First-principles data

## NbCoNiAl (F-43m)
SevenNet-l3i5 (machine-learned potential) results
softest optical mode frequency at q = 0 (negative if unstable): -45.44 cm^-1

## NaInH4 (Cmcm)
r2SCAN+D3(BJ) results
conduction-band effective mass: 0.60 m_e

## cubic antiperovskite Ca3GeO, 2 GPa
SOGGA11 results
volume per atom: 22 Å3/atom
experimental value: Ca3GeO (Pm-3m) at ambient pressure: volume = 21.14 Å³/atom (diffraction)

## TlHg2LiSe3S (Cm)
GGA-PBEsol results
volume per atom: 27 Å3/atom

## Rb4SSe (R-3m)
rVV10 results
remark: doubtful
harmonic mean of the directional hole effective masses: 2.567 m_e

## CsKSn2O3 (C2)
TM results
remark: doubtful: it includes the strain energy of another functional's geometry
E_form: -1.5 eV per atom

## In6AgPt (P-6m2)
r2SCAN meta-GGA results
remark: doubtful: it relaxed to a cell whose proportions differ from the given one's by over 8%
density of states within about 0.2 eV of the Fermi energy: 0.397 states/eV per atom

## wurtzite MgSe (P63mc), -1.2% biaxial strain in the (10-10) plane
RS-DDH results
calculated E_gap: 4.1 eV
experimental value: unstrained MgSe (zinc blende, F-43m): band gap = 4.05 eV (300 K)

## In3Sc4N7 (R3m), -1.5% strain applied along the [0001] axis
GGA-PBEsol results
remark: without LO-TO splitting
highest phonon wavenumber at q = 0 (without LO–TO splitting): 628 cm^-1

## CdMgLi2 (Fm-3m), in the Li2MgIn lattice
HSE06 hybrid DFT results
density of states within about 0.2 eV of the Fermi energy: 0.318 states/eV per atom
mean Fermi speed: 11.04 10⁵ m/s

## MgZn2O3 (Imm2)
r2SCAN meta-GGA results
E_form: -2.1 eV per atom

## AuCaBaP (F-43m)
r2SCAN meta-GGA results
volume per atom: 27 Å3/atom

## RuCoAl (Cmcm), +1.6% biaxial strain in the (001) plane, other dimensions held
HSE06 hybrid DFT results
density of states within about 0.2 eV of the Fermi energy: 0.280 states/eV per atom
spin polarization near the Fermi level: -10.67 %
largest local magnetic moment (spin contribution): 2.312 μ_B
total energy per atom referenced to zero strain: 8.377 meV/atom
mean biaxial stress (tension positive): 6.207 GPa

## NbZrBa2O6 (Fm-3m), 2 GPa
HSEsol results
calculated E_gap: 0.0 eV

## Lu3LaN2Se2F2 (Cm)
PET-MAD-S 1.6 (machine-learned potential) results
E_form: -2.6 eV per atom

## Pt2P3N (P21)
MS-PBEl results
volume per atom: 14 Å3/atom